Computed values

We ran PET-OMat-S (machine-learned potential) on W2IrCu (Pmm2) and found that its atomic volume is 14.7 Å³ per atom.

We ran PET-OMAD-S (machine-learned potential) on zinc-blende AlP and found that its atomic volume is 20.5 Å³ per atom.

When ilmenite-type MgGeO3 (at 12 GPa) is calculated with PBEsol, the atomic volume is 9.2 Å³ per atom. In experiments on MgGeO3 (R-3) at ambient pressure, the volume is 9.67 Å³/atom (diffraction).

We ran LDA on Al2PSb (P-4m2) and found that its atomic volume is 24.1 Å³ per atom.

We ran PET-MAD-S 1.6 (machine-learned potential) on merenskyite (PdTe2) (-4.5% axial strain in the [11-20] direction) and found that its atomic volume is 25.1 Å³ per atom. In experiments on unstrained PdTe2 (P-3m1), the volume is 23.90 Å³/atom (113 K, diffraction).

We ran PET-MAD-S 1.6 (machine-learned potential) on layered LiCoO2 (R-3m) (at 3 GPa) and found that its atomic volume is 7.8 Å³ per atom. Experiment gives LiCoO2 (R-3m) at ambient pressure a volume of 8.06 Å³/atom (diffraction).

We ran PBE on TaN (I4_1md) and found that its atomic volume is 10.9 Å³ per atom. Measurements on TaN (P6/mmm) find a volume of 11.28 Å³/atom (diffraction).

When TiTa2NbGe4 (I-4m2) is calculated with r²SCAN, the atomic volume is 17.8 Å³ per atom.